## Mg4BeCdTe6 in Cm
r2SCAN results
mean nearest-neighbour (NN) distance of beryllium for a coordination number of 4: 2.490 Å
mean nearest-neighbour (NN) distance of magnesium for a coordination number of 4: 2.801 Å

## trigonal Sr$_{3}$Ag$_{2}$Zn$_{2}$P$_{4}$ (strontium silver zinc phosphide) in P$\bar{3}$m1
r2SCAN results
remark: without LO-TO splitting
maximum zone-center phonon frequency (no LO-TO splitting): 297 cm-1

## TaNb3Ti2C3 in P3m1
r²SCAN+rVV10+SOC results
formation energy from the elements: -0.67 eV per atom

## orthorhombic ordered Cd$_{0.5}$Zn$_{0.5}$S$_{0.75}$Se$_{0.25}$ in Amm2
PET-MAD-S 1.6 (machine-learned potential) results
frequency of the lowest Γ-point optical mode (negative values denote imaginary frequencies): 40.24 cm-1
directionally averaged lattice thermal conductivity κ$_{L}$ at 300 K: 7.955 W/(m·K)
orientation-averaged phonon thermal conductivity at 300 K for isotopically pure material: 8.238 W/(m·K)

## tetragonal Cu$_{2}$AlBSe$_{4}$ in I$\bar{4}$
HSE06 results
calculated direct gap E$_{g}$,dir: 2.653 eV

## orthorhombic ZrIn$_{2}$ intermetallic in Fddd
HSE06 results
formation energy from the elements: -0.13 eV per atom
expt.: ZrIn2 (I41/amd): formation enthalpy = -114.6 kJ/mol (298 K, drop solution calorimetry in liquid aluminium)

## MoZn2Ga in P4/mmm
PET-OMat-S (machine-learned potential) results
remark: without LO-TO splitting
maximum zone-center phonon frequency (no LO-TO splitting): 225 cm-1

## monoclinic ordered AgGaS$_{0.5}$Te$_{1.5}$ in C2, pressurized to 1.5 GPa
PBEsol results
remark: without LO-TO splitting
maximum zone-center phonon frequency (no LO-TO splitting): 323 cm-1

## tetragonal Ba$_{2}$InO$_{3}$F in P4/nmm
r2SCAN results
frequency of the lowest Γ-point optical mode (negative values denote imaginary frequencies): 41.69 cm-1

## Sc2NiAs in Amm2
LDA results
remark: without LO-TO splitting
maximum zone-center phonon frequency (no LO-TO splitting): 275 cm-1

## rhombohedral ordered InSbS$_{1.5}$Se$_{1.5}$ in R3m
DD-RSH-CAM results
calculated energy band gap: 1.23 eV

## tetragonal Rb$_{2}$NbSeBrCl$_{4}$ in I4mm
r²SCAN+D3(BJ)-ATM results
calculated energy band gap: 1.75 eV